DFT results

[HSE06 hybrid DFT] As3 Ga5 Te3 (Pmm2): theoretical minimum vertical gap between the valence and conduction bands = 0.35 eV, theoretical E_gap with SO coupling = 0.33 eV
[HSE06 hybrid DFT] AsSe2 (C2): theoretical minimum vertical gap between the valence and conduction bands = 1.23 eV, theoretical E_gap with SO coupling = 1.17 eV
[an estimate of Ce³⁺'s light (PBEsol ΔSCF and a learned potential's force constants)] C2 La1 Na1 O6 (Pmc2_1): estimated Ce³⁺ Stokes shift = 0.32 eV, estimated spectral width of each of the two luminescence bands of trivalent cerium at 300 K = 238 meV
[DFT-LDA] Ge1 Ti3 (I-4): G-modulus = 61 GPa, tensile modulus = 159 GPa
[r2SCAN+rVV10] Bi3 Sc4 Te1 (P6_3/mmc), (10-12) slab: work function φ = 3.94 eV
[r2SCAN+rVV10] A15 tantalum, (111) slab: surface energy = 3.12 J m⁻² [experiment: Ta (Im-3m): mean surface energy = 2.5 J/m² (solid at melting point)]
[r2SCAN+U] Y7AlCr8Te8O48 (P-1): average volume per atom = 12.0 Å³/atom
[r2SCAN meta-GGA] γ-brass Au5Cd8, (100) slab (remark: perhaps lowered by a distortion): surface energy = 0.76 J m⁻²
[r2SCAN meta-GGA] Ca1 Ga3 Ir1 (Pm-3m): average volume per atom = 17.4 Å³/atom
[r2SCAN meta-GGA] PZT 40/60 (Pb5Zr2Ti3O15) (Cm), neutral V_Pb: total magnetic moment change ΔM upon vacancy formation = 0.00 Bohr magnetons
[HSE06 hybrid DFT] kesterite-type Cu2ZnSiTe4: theoretical minimum vertical gap between the valence and conduction bands = 1.45 eV [experiment: Cu2ZnSiTe4 (stannite, I-42m): band gap = 1.47 eV (300 K, direct)]
[r2SCAN meta-GGA] Tb2Fe3Al (R-3m): G-modulus = 53 GPa, tensile modulus = 132 GPa